{"compound": "MnRuAs", "space_group": "P-62m", "method": "r²SCAN", "volume [Å3/atom]": 14.8, "experiment": "volume 14.76 Å³/atom (diffraction)"}
{"compound": "La6WO12", "space_group": "R-3", "method": "r²SCAN", "crystal elongation from the Wulff construction": 1, "flatness of the minimum-surface-energy crystal shape": 1.01, "fraction of the Wulff shape covered by the predominant {hkl} family [%]": 69, "weighted surface energy of the Wulff shape [J/m2]": 0.722, "E_f of a 5 nm nanoparticle [eV/atom]": -3.403, "Wulff shape sphericity Ψ": 0.86}
{"compound": "Li3CuO2", "space_group": "Ibam", "method": "r²SCAN", "ρ [g/cc]": 3.52, "energy above the convex hull of competing phases [meV per atom]": 20, "cohesive energy [eV/atom]": 4.00}
{"compound": "Mg3SeS2", "space_group": "P-3m1", "method": "r²SCAN+rVV10", "bulk modulus [GPa]": 77}
{"compound": "Na2AgP", "space_group": "Cmcm", "method": "r²SCAN", "bulk modulus [GPa]": 35}
{"compound": "Rb2CuTaS4", "space_group": "Fddd", "method": "r²SCAN", "magnetic moment per atom [Bohr magnetons per atom]": 0.00}
{"compound": "BaSn3S4(001)", "space_group": "Pm", "method": "r²SCAN+rVV10", "surface formation energy [J/m2]": 0.56}
{"compound": "BiGa7P8Se32", "space_group": "I222", "method": "optB86b-vdW", "volume [Å3/atom]": 27.9}